DFT results

Within PET-OMat-S+D3(BJ) (machine-learned potential), Hg2SSe in Pmc2_1, orthorhombic is found to have a lowest q = 0 optical phonon frequency ν_opt (minus sign if imaginary) of 19.29 1/cm. Au2Cu2InBi in I4mm was studied in MACE-MPA-0 (machine-learned potential), where its lowest q = 0 optical phonon frequency ν_opt (minus sign if imaginary) equals 15.07 1/cm. NaAg2NbS4 in I-42m was studied in SevenNet-l3i5 (machine-learned potential), where its lowest q = 0 optical phonon frequency ν_opt (minus sign if imaginary) equals 39.24 1/cm. Within DFT (PBEsol), cubic SrF2 in Fm-3m is found to have a lowest q = 0 optical phonon frequency ν_opt (minus sign if imaginary) of 215.2 1/cm. Within PET-OMat-S (machine-learned potential), V2CuAuS4 in P-6m2, hexagonal is found to have a lowest q = 0 optical phonon frequency ν_opt (minus sign if imaginary) of 40.58 1/cm. Within MACE-MPA-0 (machine-learned potential), PbGaCo4Mn2 in R-3m, rhombohedral is found to have a lowest q = 0 optical phonon frequency ν_opt (minus sign if imaginary) of 99.69 1/cm. Within MACE-MPA-0 (machine-learned potential), MoSn2 in I4/mmm is found to have a lowest q = 0 optical phonon frequency ν_opt (minus sign if imaginary) of 82.18 1/cm. Within DFT (PBE), AlInAsSb in Pmm2, orthorhombic is found to have a lowest q = 0 optical phonon frequency ν_opt (minus sign if imaginary) of 58.61 1/cm. CuPbO2 in P4/mmm, tetragonal was studied in MACE-MPA-0 (machine-learned potential), where its lowest q = 0 optical phonon frequency ν_opt (minus sign if imaginary) equals -116.7 1/cm. In2Ga2SSe3 in P3m1 was studied in PBEsol+D3, where its lowest q = 0 optical phonon frequency ν_opt (minus sign if imaginary) equals 20.49 1/cm. Within PET-MAD-S 1.6 (machine-learned potential), AgRbI2 in P-3m1, trigonal (at 3 GPa) is found to have a lowest q = 0 optical phonon frequency ν_opt (minus sign if imaginary) of 66.81 1/cm. Within DFT (PBE), ZnCd3S4 in P3m1, trigonal (on the lattice of Cd3ZnSe4) is found to have a lowest q = 0 optical phonon frequency ν_opt (minus sign if imaginary) of 36.53 1/cm. Within r2SCAN meta-GGA, ThZn2 in P6/mmm (+2.4% shear strain between [1-100] and [11-20]) is found to have a lowest q = 0 optical phonon frequency ν_opt (minus sign if imaginary) of 111.2 1/cm. Ti2SrBaO6 in P4mm, tetragonal (-1.2% uniaxial strain along [100]) was studied in r2SCAN+D3(BJ), where its lowest q = 0 optical phonon frequency ν_opt (minus sign if imaginary) equals -100.2 1/cm. Al2AsSb in R3m, rhombohedral (+4.5% shear strain between [1-100] and [0001]) was studied in PET-OMAD-S (machine-learned potential), where its lowest q = 0 optical phonon frequency ν_opt (minus sign if imaginary) equals 58.40 1/cm. Within PET-OMat-S (machine-learned potential), In4Se3S in Pm-3m, cubic (+3% uniaxial strain along [111]) is found to have a lowest q = 0 optical phonon frequency ν_opt (minus sign if imaginary) of -25.12 1/cm. Within DFT-LDA, ZnHgK2As2 in P-6m2, hexagonal is found to have a lowest q = 0 optical phonon frequency ν_opt (minus sign if imaginary) of -37.45 1/cm. Al4Te2SeS in P3m1, trigonal (+1.6% biaxial strain in the (0001) plane) was studied in PBE+D3(BJ), where its lowest q = 0 optical phonon frequency ν_opt (minus sign if imaginary) equals 23.93 1/cm. Within PET-OMat-S+D3(BJ) (machine-learned potential), WS2 in P63/mmc (+2.4% biaxial strain in the (0001) plane) is found to have a lowest q = 0 optical phonon frequency ν_opt (minus sign if imaginary) of 22.69 1/cm. ceria (CeO2) (+1.5% biaxial strain in the (111) plane, other dimensions held) was studied in DFT (PBEsol), where its lowest q = 0 optical phonon frequency ν_opt (minus sign if imaginary) equals 252.6 1/cm, its average ε∞ equals 7.944 and its directionally averaged long-wavelength refractive index equals 2.818. Measurements on unstrained CeO2 (Fm-3m) find a refractive index of 2.42 (at 589 nm). Measurements on unstrained CeO2 (fluorite, Fm-3m) find an electronic permittivity of 5.31. zinc-blende SiGe in F-43m, cubic (+2.4% biaxial strain in the (110) plane, other dimensions held) was studied in Tersoff (force field), where its lowest q = 0 optical phonon frequency ν_opt (minus sign if imaginary) equals 414.1 1/cm. Within SevenNet-l3i5 (machine-learned potential), TiZrCa2O6 in P4/mmm, tetragonal is found to have a lowest q = 0 optical phonon frequency ν_opt (minus sign if imaginary) of -212.7 1/cm. AlYN2 in I4_1/amd, tetragonal was studied in DFT (PBEsol), where its lowest q = 0 optical phonon frequency ν_opt (minus sign if imaginary) equals -288.6 1/cm. Cd2STe in P3m1, trigonal (+2% biaxial strain in the (0001) plane) was studied in PET-OMat-S (machine-learned potential), where its lowest q = 0 optical phonon frequency ν_opt (minus sign if imaginary) equals 33.56 1/cm. Within DFT (PBE), AlScMgO4 in R3m, rhombohedral (+0.5% biaxial strain in the (0001) plane) is found to have a lowest q = 0 optical phonon frequency ν_opt (minus sign if imaginary) of 139.7 1/cm, an average ε∞ of 3.664, a directionally averaged long-wavelength refractive index of 1.914 and an extraordinary minus ordinary refractive index of -0.116. Experimentally, unstrained AlScMgO4 (YbFe2O4 type, R-3m) has a refractive index of 1.7726 (single crystal, at 589 nm, along c, variable angle spectroscopic ellipsometry). Zn3Ge2 in P4/mbm was studied in PET-OMat-S (machine-learned potential), where its lowest q = 0 optical phonon frequency ν_opt (minus sign if imaginary) equals -44.85 1/cm. Within DFT (PBEsol), SnGe in P6_3mc, hexagonal (-2.4% uniaxial strain along [0001]) is found to have a lowest q = 0 optical phonon frequency ν_opt (minus sign if imaginary) of 30.55 1/cm. GeBi3SbS7 in P3m1 was studied in rVV10, where its lowest q = 0 optical phonon frequency ν_opt (minus sign if imaginary) equals -55.90 1/cm. anatase TiO2 in I4_1/amd, tetragonal was studied in PET-OMAD-S (machine-learned potential), where its lowest q = 0 optical phonon frequency ν_opt (minus sign if imaginary) equals 124.6 1/cm. Al5CoTaTi in P4/mmm, tetragonal was studied in SevenNet-l3i5 (machine-learned potential), where its lowest q = 0 optical phonon frequency ν_opt (minus sign if imaginary) equals -36.00 1/cm. hcp Al in P6_3/mmc, hexagonal was studied in rev-vdW-DF2, where its lowest q = 0 optical phonon frequency ν_opt (minus sign if imaginary) equals 124.1 1/cm. AlNi in R-3m, rhombohedral (+1.6% biaxial strain in the (0001) plane) was studied in DFT-LDA, where its lowest q = 0 optical phonon frequency ν_opt (minus sign if imaginary) equals 204.3 1/cm.